DFT results

| Crystal | Symmetry | Case | Functional | Remark | Result | measured |
|---|---|---|---|---|---|---|
| 2H-WSe2 | - | -3.6% biaxial strain in (0001), no Poisson relaxation | optB88-vdW | - | E_strain 41.38 meV/atom; average in-plane stress (σxx + σyy)/2 (tensile > 0) -9.248 GPa | - |
| ordered W0.5Mo0.5S2 | - | freestanding sheet, +3.2% uniaxial strain along the shortest lattice vector, other dimensions fixed | DFT (PBEsol) | - | ionization potential 5.82 eV | - |
| PbBi | P4/mmm | -3% biaxial strain in the (110) plane | DFT-LDA | - | average DOS within approximately ±0.2 eV of the Fermi level 0.534 states/eV per atom; mean Fermi velocity ⟨vF⟩ 10.41 10⁵ m/s | - |
| ordered Cd0.75Zn0.25S | P-43m | at 6 GPa | DFT (PBE) | - | calculated energy gap 1.60 eV | - |
| YScSn intermetallic | I4/mmm | - | DFT (PBE) | without LO-TO splitting | highest Γ-point phonon frequency 221 cm^-1 | - |
| ordered Mg0.25Cd0.25Zn0.5O | Amm2 | [100] axis strained uniaxially by +1% | DFT (PBEsol) | - | calculated energy gap 0.67 eV | - |
| ordered Hg0.5Cd0.5Se0.5Te0.5 | R3m | - | PBE+D3 | - | atomic volume 25.6 Å^3/atom | - |
| rutile (TiO2) | - | - | DFT (PBEsol) | - | lowest zone-center optical phonon frequency (negative if imaginary) 89.37 cm^-1 | - |
| ordered Ba0.5Ca0.5Pd2Sb2 | I4/mmm | - | PET-OMAD-S (machine-learned potential) | - | B0 71 GPa | - |
| VHfZrNbO8 | I-4 | at 6 GPa | r2SCAN+D3(BJ) | - | atomic volume 10.4 Å^3/atom | - |
| Sn2Si4C5Ge | P3m1 | biaxial ε∥ = -3%, (0001) plane | DFT (PBE) | - | average DOS within approximately ±0.4 eV of the Fermi level 0.134 states/eV per atom | - |
| Mg3V5Fe intermetallic | C2 | - | DFT (PBE) | - | atomic volume 15.9 Å^3/atom | - |
| In6P5Sb | Cm | - | PET-OMAD-S (machine-learned potential) | - | Hill shear modulus 27.44 GPa; Hill Young's modulus EH 71.32 GPa | - |
| MoN | P63/mmc | +2% biaxial strain in the (0001) plane | revPBE | - | DOS at the Fermi level 0.436 states/eV per atom; E_strain 17.04 meV/atom; average in-plane stress (σxx + σyy)/2 (tensile > 0) 12.34 GPa | - |
| ZrSiC2 | P3m1 | ordered P3m1 structure with 12% unlike-atom pairs | PET-OMat-S (machine-learned potential) | - | formation energy from the elements -0.08 eV/atom | - |
| Ta4MoS10 | - | sheet, +1.6% biaxial strain in its plane | DFT (PBE) | - | average nearest-neighbor distance 2.471 Å; thickness t measured between outermost atomic centres 3.127 Å; minimum first-shell coordination distance d_min of S 2.438 Å; distance from S to its farthest first-shell neighbor 2.514 Å | - |
| barium niobium zirconium oxide (Ba2NbZrO6) | P4/mmm | biaxial ε∥ = -1.5%, (100) plane | DFT (PBEsol) | - | DOS at the Fermi level 0.205 states/eV per atom; average in-plane stress (σxx + σyy)/2 (tensile > 0) -5.984 GPa | - |
| MnNi3B2C2 | P-6m2 | - | DFT (PBEsol) | - | average DOS within approximately ±0.2 eV of the Fermi level 0.574 states/eV per atom; degree of spin polarisation around EF 20.88 % | - |
| La2TeO6 | R-3 | - | DFT (PBEsol) | - | cell length a 5.813 Å; unit-cell edge length c 13.11 Å; D_calc 6.509 g/cm3; average nearest-neighbor distance 2.029 Å | - |
| ruthenium silicide (RuSi) | F-43m | - | DFT (PBEsol) | - | atomic volume 18.2 Å^3/atom | - |
| Se | C2/m | at 1.5 GPa | DFT (PBE) | - | mean Fermi velocity ⟨vF⟩ 5.621 10⁵ m/s | - |
| lithium silver fluoride (LiAgF2) | Cm | [100] axis strained uniaxially by -1.6% | DFT (PBEsol) | - | calculated energy gap 0.84 eV | - |
| ordered SnS0.2Se0.4Te0.4 | Imm2 | - | revPBE | - | atomic volume 30.5 Å^3/atom | - |
| MgGeN2 | P3m1 | [0001] axis strained uniaxially by -0.8% | HSE06 hybrid DFT | - | calculated energy gap 1.21 eV | MgGeN2 (Pna21): band gap = 4.28 eV (film, optical transmittance) |
| ordered In0.5Al0.5N | P3m1 | biaxial ε∥ = +2%, (0001) plane | DFT-LDA | without LO-TO splitting | highest Γ-point phonon frequency 701 cm^-1 | - |
| cubic SrF2 | - | - | r2SCAN meta-GGA | - | atomic volume 16.2 Å^3/atom | volume = 15.54 Å³/atom (diffraction) |
| BiSbAs2O10 | P-1 | - | MACE-MPA-0 (machine-learned potential) | - | Hill shear modulus 28.78 GPa; Hill Young's modulus EH 73.50 GPa | - |
| B3P2As | I-4m2 | [100] axis strained uniaxially by +1% | r2SCAN meta-GGA | - | directionally averaged hole effective mass (harmonic mean) 0.258 m₀; E_strain 1.357 meV/atom; σ_uniaxial (tensile > 0) 3.640 GPa | - |
| Mg2Zn4Se3Te3 | P3m1 | - | RPBE+D3 | - | formation energy from the elements -0.67 eV/atom | - |
| 4H-SnS2 | P63mc | - | PBE+D3(BJ) | - | calculated minimum direct energy gap 1.430 eV | SnS2 (CdI2 type, P-3m1): smallest direct gap = 2.88 eV (single crystal, forbidden direct transitions, optical absorption) |
| sodium nickel cobalt arsenide (Na2NiCoAs2) | P-4m2 | - | DFT (PBE) | - | formation energy from the elements -0.34 eV/atom | - |
| SnGeO4 | P-421m | - | DFT (PBE) | - | E − E(Cmmm ordering) -9.398 meV/atom | - |